| Crystal | Symmetry | System | Method | Remark | Result | measured |
|---|---|---|---|---|---|---|
| Na3As-type Li3P | - | (11-20) face, d_slab = 8.5 Å | DFT-PBE | - | mean distance to the nearest neighbour 2.443 Å; distance between the film's outermost nuclei 6.586 Å; shortest distance between two atoms 2.340 Å | - |
| Al2ScGaN4 | #8 | - | DFT-PBEsol | - | volume 9.3 Å³ per atom | - |
| Hf2Ti2VN5 | #44 | - | DFT-r2SCAN | - | density of states within about 0.4 eV of the Fermi level 0.417 states/eV per atom; spin polarisation near the Fermi level 10.05 % | - |
| Ti | #191 | (10-10) face, d_slab = 9.0 Å | DFT (LDA) | - | work function 3.83 eV | Ti (hcp, P63/mmc): work function 4.33 eV |
| ScIn3O6 | #146 | neutral Sc self-interstitial, 30-site supercell, all Δμ = 0 relative to the elemental phases | DFT (LDA) | doubtful: it includes the strain energy of another functional's geometry | formation energy -1.53 eV | - |
| CoPdGeSi | P4mm | - | MACE-MPA-0 (machine-learned potential) | - | lowest optical phonon at the zone centre (negative if imaginary) 123.0 cm⁻¹ | - |
| AuAg | #59 | (010) face, d_slab = 12.1 Å | PBE+D3(BJ) | - | work function 4.65 eV | - |
| Pd4SnPbGe2 | #9 | - | PET-OMAD-S (machine-learned potential) | - | bulk modulus 116 GPa | - |
| PtNiGe | #119 | (100) face, d_slab = 3.9 Å | DFT-PBE | - | work function 4.93 eV | - |
| Zr3GeO8 | I-42m | Ta substituting for Zr (4-fold site), 1 in 6 | DFT-r2SCAN | - | calculated widest gap near the Fermi level 3.764 eV; calculated gap between filled and empty levels 0.224 eV | - |
| Li4MnVCo2P4 | I-42m | - | revPBE | doubtful: it includes the strain energy of another functional's geometry | energy of mixing from Li2MnCoP2 and Li2VCoP2 in the P-4m2 structure -0.141 meV/atom | - |
| hexagonal FeSe | - | (10-10) face, d_slab = 9.9 Å | DFT-PBE | - | work function 5.04 eV | FeSe (P4/nmm): work function 5.05 eV (on the (001) face, by laser photoemission, on a cleaved crystal) |
| Sn3ZnO4 | #25 | - | SevenNet-l3i5+D3(BJ) (machine-learned potential) | - | shear modulus (Hill average) 17.28 GPa; Young's modulus (Hill average) 43.69 GPa | - |
| Cd2ZnSeTe2 | Imm2 | V substituting for Zn, 1 in 5 | r2SCAN0 | - | calculated gap between filled and empty levels 2.205 eV; net spin moment of the cell 3 μB; largest spin moment on one atom 2.623 μB | - |
| BiSbSeTe2 | #160 | 2D form, number of layers: 2 | PBE+D3(BJ) | - | calculated band gap 0.42 eV | - |
| Ta2NbN3 | #155 | vanadium substitutional on Ta, sublattice concentration 1/8 | DFT-r2SCAN | - | calculated gap between filled and empty levels 0.000 eV | - |
| Ge5Si7 | #8 | neutral missing Ge atom (site 2 of 5), supercell size: 24 atoms, chemical potential limit: Ge-rich | DFT-PBE | - | formation energy 2.74 eV | - |
| WMo2S3Se3 | Cm | sheet, 1 layer | DFT (LDA) | doubtful | electron affinity 3.55 eV | - |
| W2MoNbS8 | #187 | Sb substitutional on W, sublattice concentration 1/6 | PBE+D3(BJ) | - | density of states within about 0.4 eV of the Fermi level 0.265 states/eV per atom | - |
| ScGaO3 | C2/m | (100) surface, 12.5 Å film | DFT-PBE | doubtful: it includes the strain energy of another functional's geometry | surface energy 0.52 J/m² | - |
| Na6O2BrCl | #225 | Se substitutional on Br, sublattice concentration 1/4 | WC | doubtful: it includes the strain energy of another functional's geometry | substitution energy 2.07 eV | - |
| FeB-type YNi | - | (010) face, d_slab = 6.1 Å | revPBE | doubtful: it includes the strain energy of another functional's geometry | surface energy 1.17 J/m² | - |
| Fe2SeTe | P-6m2 | - | DFT-PBEsol | - | bulk modulus 88 GPa | - |
| Ba2TiNbO6 | #123 | - | DFT (LDA) | doubtful: it includes the strain energy of another functional's geometry | formation energy -3.38 eV per atom | - |